Formula	Space group	lab value	Functional	Remark	Result
ZnCl2	No. 166	ZnCl2 (P21/c): volume 25.10 Å³/atom (diffraction)	rev-vdW-DF2	-	average volume per atom 21.2 A^3/atom
Ga3AlAsP2Sb	Aem2	-	LDA	doubtful	hole effective mass mh* harmonically averaged over directions 0.288 m_e